Simulation summary

LDA run on Pt₅Ag₄ (I4/mmm, No. 139) finished: average DOS within approximately ±0.4 eV of the Fermi level = 0.795 states/eV per atom
r2SCAN run on YNiAs (P63/mmc) finished: average DOS within approximately ±0.2 eV of the Fermi level = 0.426 states/eV per atom
SOGGA run on BSi₂As (I4̄2d, No. 122), under biaxial strain of +1% in the (100) plane, other dimensions fixed finished: total energy per atom referenced to zero strain = 2.606 meV/atom, mean in-plane normal stress in the tension-positive convention = 2.591 GPa
HSE06 run on TaAu₅ (P4/mmm, No. 123) finished: frequency of the lowest Γ-point optical mode (negative values denote imaginary frequencies) = 44.29 cm⁻¹
EAM (force field) run on WAg5 (R32) finished: c44 = 28.91 GPa, isotropic Poisson ratio (VRH) = 0.354, longitudinal wave speed cL in a polycrystal = 3.717 km/s, transverse elastic wave velocity in the polycrystal = 1.768 km/s, Debye temperature from elastic constants = 229.0 K
PBEsol run on KClF6 (R-3) finished: ΔEf = -1.28 eV/atom
r2SCAN run on ordered Mg₀.₂₅Hg₀.₇₅S (C2/m, No. 12) (remark: doubtful: two programs disagree under PBEsol) finished: CBM effective mass = 0.34 m_e
PBEsol run on Mg₂Zn₄SeS₄Te (P3, No. 143) finished: average electronic part of the relative permittivity = 5.984, long-wavelength refractive index n∞ averaged over polarisation directions = 2.446, birefringence (ne − no) = -0.026
r2SCAN run on D022 VPt₃, -0.75% uniaxial strain parallel to [110] finished: volume = 14.7 Å3/atom; vs experimental value: unstrained VPt3 (I4/mmm): volume 14.36 Å³/atom (diffraction)
vdW-DF3-opt1 run on In3AlSb3As (Pmm2) finished: volume = 31.7 Å3/atom
WC run on CaHfO₃ (calcium hafnate) (R3c, No. 161) finished: calculated lowest direct bandgap = 4.713 eV
HSE06 run on LaRuNAs (P4/nmm, No. 129) finished: ΔEf = -0.98 eV/atom
HSE06 run on Ti₂Rh₄Ni₂B (I4/mmm, No. 139) finished: average DOS within approximately ±0.2 eV of the Fermi level = 0.485 states/eV per atom
HSE06 run on Cu4ZnAl (C2/m), -0.75% biaxial strain in the (100) plane finished: calculated band gap = 0.00 eV
HSE06 run on La6LuScO2 (Fm-3m) finished: frequency of the lowest Γ-point optical mode (negative values denote imaginary frequencies) = 46.66 cm⁻¹
LDA run on NaScTiPbO6 (R3) finished: CBM effective mass = 0.99 m_e